{"compound": "KSbSe2", "space_group": "P2/c", "system": "(100) in-plane biaxial strain of -1.5%", "method": "PET-MAD-S 1.6 (machine-learned potential)", "mean atomic volume [Å3/atom]": 32.6, "measured": "unstrained KSbSe2 (P-1): volume 30.48 Å³/atom (diffraction)"}
{"compound": "Ta2GeC", "space_group": "P3m1", "method": "DFT-LDA", "remark": "without LO-TO splitting", "highest optical phonon frequency at Γ [cm^-1]": 677}
{"compound": "Bi2RuFeO6", "space_group": "C2/m", "method": "HSE06 hybrid DFT", "net magnetic moment μ [μ_B/atom]": 0.60}
{"compound": "potassium aurate", "space_group": "Cmcm", "system": "[001] axis strained uniaxially by +1%", "method": "DFT (PBE)", "strain-induced change in total energy [meV per atom]": 0.943, "uniaxial stress σ (positive in tension) [GPa]": 1.576}
{"compound": "CsCl-type MgLa", "system": "(001) in-plane biaxial strain of -1%", "method": "PET-OMAD-S (machine-learned potential)", "remark": "without LO-TO splitting", "highest optical phonon frequency at Γ [cm^-1]": 193}
{"compound": "ordered CdS0.75Te0.25", "space_group": "P3m1", "system": "(0001) in-plane biaxial strain of -1.2%", "method": "DFT-LDA", "strain-induced change in total energy [meV per atom]": 2.354, "average in-plane stress (tensile positive) [GPa]": -1.185}
{"compound": "FeCo2Te4", "space_group": "C2/m", "method": "DFT (PBE)", "theoretical density [g/cm³]": 8.181, "average nearest-neighbor distance [Å]": 2.565, "lattice parameter along the a axis [Å]": 12.52, "lattice parameter b [Å]": 3.864, "c [Å]": 6.662, "cell angle beta (conventional cell) [degrees]": 120.5}
{"compound": "cubic KCdF3", "space_group": "Pm-3m", "method": "DFT (PBE)", "CBM effective mass [mₑ]": 0.45}
{"compound": "Fe2PtPd", "space_group": "Pmmm", "method": "EAM (force field)", "mean atomic volume [Å3/atom]": 13.0}
{"compound": "cubic zirconia", "method": "MACE-MPA-0 (machine-learned potential)", "bulk elastic modulus [GPa]": 231, "measured": "ZrO2 (cubic, Fm-3m): bulk modulus 239 GPa (film, nanostructure, nanocrystalline, 5-10 nm grains, stabilizer-free, derived from indentation, nanoindentation)"}
{"compound": "ordered In0.5Ga0.5S0.5Se0.5", "space_group": "P3m1", "system": "(0001) in-plane biaxial strain of +3%", "method": "PBE+D3(BJ)", "perpendicular strain ε⊥ along the (0001) normal [%]": -1.857}
{"compound": "CuCo2Ni", "space_group": "I4/mmm", "method": "EAM (force field)", "stiffness matrix element C44 [GPa]": 105.3, "polycrystalline Poisson's ratio ν (Hill average)": 0.320, "speed of sound (longitudinal, polycrystalline) [km/s]": 5.412, "transverse wave speed cT in a polycrystalline solid [km/s]": 2.782, "Debye temperature from elastic wave velocities [K]": 414.2}
{"compound": "ordered Al0.5In0.25Ga0.25Te0.25Se0.75", "system": "2D sheet, in-plane strain: -1%, biaxial", "method": "PBE0@PBE", "computed electronic band gap [eV]": 3.12}
{"compound": "In2GaNSb2", "space_group": "P3m1", "method": "HSE06 hybrid DFT", "computed electronic band gap [eV]": 0.00}
{"compound": "schiavinatoite (BNbO4)", "method": "r²SCAN+D3(BJ)", "formation energy from the elements [eV atom⁻¹]": -2.82}
{"compound": "TaZrSe2", "space_group": "P-6m2", "method": "DFT (PBE)", "near-Fermi-level density of states (DOS, window half-width ≈ 0.2 eV) [states/eV per atom]": 1.012, "mean Fermi velocity ⟨vF⟩ [10⁵ m/s]": 2.483}
{"compound": "Zr6NbN7", "space_group": "R-3m", "method": "DFT (PBE)", "near-Fermi-level density of states (DOS, window half-width ≈ 0.4 eV) [states/eV per atom]": 0.337}
{"compound": "Mg4VN4", "space_group": "P-43m", "system": "AFM, alternating (110) planes", "method": "DFT (PBEsol)", "remark": "doubtful", "near-Fermi-level density of states (DOS, window half-width ≈ 0.4 eV) [states/eV per atom]": 0.349}
{"compound": "Ta3W2C5", "space_group": "R-3m", "method": "PET-OMat-S (machine-learned potential)", "formation energy from the elements [eV atom⁻¹]": -0.27}
{"compound": "In6NBr3", "space_group": "Fm-3m", "method": "revTPSS", "remark": "doubtful: it includes the strain energy of another functional's geometry", "formation energy from the elements [eV atom⁻¹]": 0.18}
{"compound": "Hf5C2N3", "space_group": "R-3m", "method": "LAK", "near-Fermi-level density of states (DOS, window half-width ≈ 0.2 eV) [states/eV per atom]": 0.208}
{"compound": "ordered W0.5Mo0.5Te2", "space_group": "P-3m1", "method": "rVV10", "bulk elastic modulus [GPa]": 41}
{"compound": "GaAl2Sb3", "space_group": "P3m1", "system": "(10-10) in-plane biaxial strain of +1.6%", "method": "DFT (PBEsol)", "c [Å]": 10.81, "theoretical density [g/cm³]": 4.555, "average nearest-neighbor distance [Å]": 2.669, "shortest center-to-vertex distance in the Sb coordination polyhedron [Å]": 2.664, "d_max from Sb to its first coordination shell [Å]": 2.701, "perpendicular strain ε⊥ along the (10-10) normal [%]": -1.040}
{"compound": "Li6CdCl8", "space_group": "Fm-3m", "method": "MACE-MPA-0 (machine-learned potential)", "G_VRH [GPa]": 17.86, "VRH Young's modulus [GPa]": 45.17, "stiffness matrix element C11 [GPa]": 49.66, "stiffness matrix element C12 [GPa]": 23.07, "stiffness matrix element C44 [GPa]": 21.77, "polycrystalline Poisson's ratio ν (Hill average)": 0.264}
{"compound": "ZrWN2", "space_group": "P-6m2", "method": "DFT (PBE)", "formation energy from the elements [eV atom⁻¹]": -0.89}
{"compound": "ordered MoS1.5Se0.5", "space_group": "P3m1", "method": "HSE06 hybrid DFT", "computed minimum direct energy gap [eV]": 1.852}
{"compound": "ordered ZnGa0.5Al1.5O4", "space_group": "Cm", "system": "(001) in-plane biaxial strain of -0.75%", "method": "DFT (PBE)", "CBM effective mass [mₑ]": 0.30}
{"compound": "LaPd2As2", "space_group": "I4/mmm", "system": "-2% biaxial strain in the (001) plane", "method": "DFT-LDA", "minimum optical phonon frequency ω_min at the Γ point (imaginary modes negative) [cm^-1]": 61.83}
{"compound": "vacancy-ordered double perovskite cesium zirconium iodide", "system": "(001) in-plane biaxial strain of +0.8%", "method": "DFT (PBEsol)", "computed minimum direct energy gap [eV]": 1.672}
{"compound": "CdHgZn2S4", "space_group": "P3m1", "system": "+1% biaxial strain in the (0001) plane", "method": "DFT (PBE)", "strain-induced change in total energy [meV per atom]": 1.257, "average in-plane stress (tensile positive) [GPa]": 0.977}
{"compound": "HfGeSi2O8", "space_group": "Cmm2", "method": "MACE-MPA-0 (machine-learned potential)", "minimum optical phonon frequency ω_min at the Γ point (imaginary modes negative) [cm^-1]": 112.6}
{"compound": "Cd2PbP2", "space_group": "P-4m2", "method": "vdW-DF-cx", "near-Fermi-level density of states (DOS, window half-width ≈ 0.2 eV) [states/eV per atom]": 0.463}